* CuS [P4_2/mmc]: r2SCAN meta-GGA lowest zone-center optical phonon frequency (negative if imaginary) 129.7 cm^-1
* cubic Rb2SiF6 [Fm-3m]: r2SCAN meta-GGA lowest zone-center optical phonon frequency (negative if imaginary) 84.35 cm^-1, average high-frequency dielectric constant 1.885, isotropically averaged refractive index n(λ → ∞) 1.373, double refraction (ne − no) 0.000 [measured: refractive index 1.3534 (at 589 nm)]
* CuPt-ordered Ga0.5Al0.5As: DFT (PBEsol) lowest zone-center optical phonon frequency (negative if imaginary) 63.94 cm^-1
* tausonite (SrTiO3): HSEsol calculated direct band gap 3.654 eV [measured: smallest direct gap 3.75 eV (cubic perovskite)]
* Tl4SnS4 [P-43m]: DFT-LDA calculated VBM–CBM gap 0.71 eV [measured: Tl4SnS4 (monoclinic): band gap 2.0 eV]
* ordered In0.5Ga1.5O3 [Cm], ε_biax = -3% in the (010) plane, all other strains zero: DFT (PBE) (remark: doubtful) hole eff. mass (directional harmonic avg.) 1.322 m0, E_strained − E_unstrained 23.35 meV atom⁻¹
* Al4P2BiSb [Pmm2], -1.2% uniaxial strain along [010]: DFT (PBEsol) longest Bi–neighbour distance in the first coordination sphere 2.668 angstrom, average Poisson strain 0.310 %
* CoNiGeSi [Pmmm]: WC density of states within about 0.2 eV of the Fermi energy 0.581 states/eV per atom, average Fermi velocity 4.632 10⁵ m/s
* B2NAs [P-6m2]: vdW-DF2 calculated direct band gap 0.234 eV
* BaSnTi2O6 [Pmm2]: AM05 (remark: doubtful: it includes the strain energy of another functional's geometry) E_f -2.68 eV per atom
* Cd6S5Te [P3m1]: SevenNet-l3i5 (machine-learned potential) bulk modulus K 49 GPa
* GeSi5 [Pmma], at 4.5 GPa: SevenNet-0 (machine-learned potential) (remark: without LO-TO splitting) highest phonon wavenumber at q = 0 (without LO–TO splitting) 419 cm^-1
* Pb3HfZr2O9 [Cmmm]: HSE06@PBE calculated VBM–CBM gap 3.55 eV
* tetragonal CsO2, (001) plane strained biaxially by +1%: r2SCAN meta-GGA V/N 23.5 Å^3/atom [measured: unstrained CsO2 (I4/mmm): volume 24.55 Å³/atom (diffraction)]
* SnSSe, sheet: DFT (PBE) electron affinity (EA) 5.40 eV
* SnNbS2Se2 [P3m1]: optB88-vdW E_f -0.65 eV per atom